1. Li$_2$NbO$_3$ [C2/m]: r2SCAN average volume per atom 9.5 A^3/atom
2. Mg$_2$ZnInGa [P2$_1$/m]: r2SCAN average volume per atom 20.6 A^3/atom
3. Ba$_2$Cu$_3$Ge$_5$ [Ibam]: r2SCAN average volume per atom 20.4 A^3/atom
4. Rb$_2$LiGaBr$_6$ [Fm$\bar{3}$m]: r2SCAN+rVV10 average volume per atom 28.7 A^3/atom
5. SrZn$_3$ [Pmmn]: r2SCAN average volume per atom 22.2 A^3/atom
6. C$_{12}$H$_{16}$O$_6$ [P$\bar{1}$]: r2SCAN+rVV10 average volume per atom 8.7 A^3/atom
7. ZrTa$_3$B$_4$ [Pmm2]: r2SCAN average volume per atom 11.8 A^3/atom
8. CaRu$_2$Al$_9$ [P6/mmm]: r2SCAN average volume per atom 17.0 A^3/atom
9. Tl3BiPu2Se6 [C2/m]: r2SCAN+rVV10 average volume per atom 29.8 A^3/atom
10. KNa2Sn2Cl7 [Imm2]: r2SCAN+rVV10 average volume per atom 29.3 A^3/atom
11. MgIn$_2$Sn [Cmmm]: r2SCAN average volume per atom 24.9 A^3/atom
12. Ca$_2$AsH [P4/nmm]: r2SCAN average volume per atom 19.9 A^3/atom
13. Tl$_3$Cu$_2$HgF$_9$ [P$\bar{3}$m1]: r2SCAN average volume per atom 15.0 A^3/atom
14. C$_6$H$_{16}$Cl$_4$N$_4$Pt [P2$_1$/c]: r2SCAN+rVV10 average volume per atom 10.7 A^3/atom [measured: volume = 11.09 Å³/atom (150 K, diffraction)]
15. SrTiV$_2$O$_8$ [C2/c]: r2SCAN average volume per atom 14.2 A^3/atom
16. Sr$_2$C$_2$I [P$\bar{1}$]: r2SCAN+rVV10 average volume per atom 25.7 A^3/atom
17. KCdBe$_2$F$_8$ [C2/m]: r2SCAN average volume per atom 12.4 A^3/atom
18. Pu$_2$Sc$_2$CBi$_2$ [I4/mmm]: r2SCAN average volume per atom 24.6 A^3/atom
19. C$_{11}$H$_9$CeN$_2$O$_7$ [P$\bar{1}$]: r2SCAN+rVV10 average volume per atom 10.5 A^3/atom
20. Tl(NH$_3$)$_2$Br [C2/c]: r2SCAN+rVV10 average volume per atom 13.4 A^3/atom
21. BaFe$_8$As$_4$ [I4/m]: r2SCAN average volume per atom 16.3 A^3/atom
22. Ni$_3$Cu$_4$Ge$_2$ [P$\bar{6}$2m]: r2SCAN average volume per atom 11.7 A^3/atom
23. KMgAsI$_6$ [P312]: r2SCAN+rVV10 average volume per atom 39.7 A^3/atom
24. Na$_2$LaSbS$_4$ [Imma]: r2SCAN average volume per atom 24.2 A^3/atom